{"compound": "Sn2CGe(11-20) surface", "space_group": "R3m", "system": "4.0 Å slab", "method": "RPBE", "remark": "doubtful: it includes the strain energy of another functional's geometry", "γ_surf [J m⁻²]": 0.33}
{"compound": "Pt3In2", "space_group": "P6_3/mmc", "method": "PET-OMat-S (machine-learned potential)", "formation energy per atom [eV atom⁻¹]": -0.48}
{"compound": "Si3C", "space_group": "P-1", "system": "B_{C}, substituted fraction x = 1/8", "method": "GFN1-xTB (tight binding)", "electronic DOS in a window of about ±0.4 eV centered on the Fermi energy [states/eV per atom]": 0.122}
{"compound": "In2NP(11-20) surface", "space_group": "P3m1", "system": "3.9 Å slab", "method": "HSE03", "theoretical band gap [eV]": 2.21}
{"compound": "wurtzite MgTe", "space_group": "P63mc", "system": "(11-20) surface, 9.1 Å film", "method": "PBEsol", "mean nearest-neighbour (NN) spacing [angstrom]": 2.739, "z_max − z_min of the slab's atomic positions [angstrom]": 7.268, "shortest interatomic distance [angstrom]": 2.718}
{"compound": "Hg3ZnSe2Te2", "space_group": "Pm", "method": "WC", "remark": "doubtful: it includes the strain energy of another functional's geometry", "formation energy per atom [eV atom⁻¹]": -0.20}
{"compound": "FeCoNi(100) surface", "space_group": "I4mm", "system": "6.1 Å slab", "method": "PBEsol", "magnetization M [μB per atom]": 1.71}
{"compound": "α-SnO", "space_group": "P4/nmm", "system": "sheet, 3 layers", "method": "PBEsol+D3(BJ)", "remark": "doubtful: the gap is so narrow that the bands may be crossed or inverted", "theoretical band gap [eV]": 0.03, "measured": "SnO (P4/nmm): optical gap = 4.2 eV (nanostructure, 1 layer, electron energy-loss onset)"}
{"compound": "NiTiCl6", "space_group": "R3", "system": "two-dimensional crystal, 2-layer stack", "method": "PBEsol", "magnetization M [μB per atom]": 0.25}
{"compound": "6R-TaS2", "system": "P_{S} (site 4 of 4), substituted fraction x = 1/16", "method": "PET-OMAD-S (machine-learned potential)", "remark": "doubtful: it includes the strain energy of another functional's geometry", "substitutional energy [eV]": 2.01}
{"compound": "defect chalcopyrite CdAl2Te4", "space_group": "I-4", "system": "Pb substituting for Al (site 2 of 2), 1 in 10", "method": "PBE", "substitutional energy [eV]": 1.24}
{"compound": "ZrSiC2", "space_group": "R3m", "system": "Al_{Si}, substituted fraction x = 1/7", "method": "r2SCAN", "substitutional energy [eV]": 0.68}
{"compound": "Co", "system": "(111) slab, thickness ≈ 8 Å", "method": "PBEsol", "magnetization M [μB per atom]": 1.64}
{"compound": "TaNbN2", "space_group": "Imm2", "system": "(100) surface, 8.7 Å film", "method": "PBEsol", "electron work function [eV]": 4.84}
{"compound": "AlSc4N5", "space_group": "I4/m", "system": "C_{N} (next to 2 Al and 4 Sc), substituted fraction x = 1/15", "method": "PBE", "remark": "doubtful: it includes the strain energy of another functional's geometry", "substitutional energy [eV]": 3.74}
{"compound": "Co3NiSi8", "space_group": "I4/mmm", "method": "PBE", "lattice constant a [angstrom]": 5.368, "lattice constant c [angstrom]": 10.75}